Simulation summary

tetragonal BiAgSe2 in P-42_1m | DFT (PBEsol) | C33: 51.50 GPa | C44: 15.26 GPa | ν_VRH: 0.356 | polycrystalline longitudinal sound velocity: 3.115 km/s | speed of sound (shear waves, polycrystal): 1.472 km/s | θ_D^el: 166.6 K [experiment: BiAgSe2 (alloy, Fm-3m): longitudinal speed of sound = 2.889 km/s (ultrasonic measurement), transverse speed of sound = 1.459 km/s (ultrasonic measurement)]
LaNiAs2 in P4/nmm | hybrid DFT (HSE06) (remark: doubtful: it includes the strain energy of another functional's geometry) | formation enthalpy: -1.01 eV atom⁻¹
cubic Ti2MnFe in Pm-3m | DFT (LDA) | D(E) averaged from about 0.4 eV below to about 0.4 eV above E_F: 0.811 states/eV per atom | spin polarisation in the vicinity of the Fermi level: -12.19 % | largest on-site spin moment: 0.421 Bohr magnetons
orthorhombic AuNi4 in Immm | DFT (r2SCAN) | formation enthalpy: 0.09 eV atom⁻¹
BaBiSe2F in P4/nmm | AM05 (remark: doubtful: it includes the strain energy of another functional's geometry) | formation enthalpy: -1.83 eV atom⁻¹
orthorhombic Fe2Co3PtNi2 in Pmm2 | DFT (LDA) | D(E) averaged from about 0.2 eV below to about 0.2 eV above E_F: 0.986 states/eV per atom | spin polarisation in the vicinity of the Fermi level: -49.95 % | largest on-site spin moment: 2.664 Bohr magnetons
trigonal Ga6Se5S in P3m1 | rev-vdW-DF2 (remark: without LO-TO splitting) | top zone-centre optical mode: 317 cm^-1
tetragonal AgAlGeO4 in I-4, +2.4% biaxial (001) strain at constant perpendicular cell length | DD-PBE0 | calculated lowest direct band-gap energy E_dir: 3.604 eV
orthorhombic Ta2NbIr3Ga3 in Amm2, ordering with Amm2 symmetry, 0% of pairs unlike | DFT (PBEsol) | D(E) averaged from about 0.4 eV below to about 0.4 eV above E_F: 0.374 states/eV per atom
MoIr2Co in Cmcm, +1.5% biaxial strain in the (001) plane | DFT (r2SCAN) | D(E) averaged from about 0.2 eV below to about 0.2 eV above E_F: 0.871 states/eV per atom | E_strained − E_unstrained: 11.16 meV atom⁻¹ | ⟨σ_∥⟩ (tension positive): 8.593 GPa
tetragonal ZrRhAl5 in P4/mmm, -2.4% biaxial (100) strain at constant perpendicular cell length | SCAN | D(E) averaged from about 0.2 eV below to about 0.2 eV above E_F: 0.301 states/eV per atom
orthorhombic ordered Mg0.25Cd0.75O in Cmmm, ordered variant in P2/m | DFT (LDA) (remark: doubtful: it includes the strain energy of another functional's geometry) | relative energy vs. Cmmm ordering: 0.013 meV atom⁻¹
dry ice (carbon dioxide), pressure: 4 GPa | DFT (LDA) | mean atomic volume: 10.6 Å^3/atom [experiment: CO2 (Pa-3) at ambient pressure: volume = 14.82 Å³/atom (150 K, diffraction)]
monoclinic ordered GaAsSe1.5Te1.5 in P2/m | r²SCAN+D3(BJ) | incompressibility: 36 GPa
orthorhombic Sc5PTe4 in Immm | DFT (r2SCAN) | D(E) averaged from about 0.2 eV below to about 0.2 eV above E_F: 0.715 states/eV per atom
beta-tin(II) sulfide, [010] axis strained by +1.6%, remaining dimensions unchanged | HSEsol (remark: doubtful: the k-points may have missed a band edge, or a crossing of bands) | calculated lowest direct band-gap energy E_dir: 1.131 eV [experiment: unstrained SnS (orthorhombic, Pnma): smallest direct gap = 1.3 eV]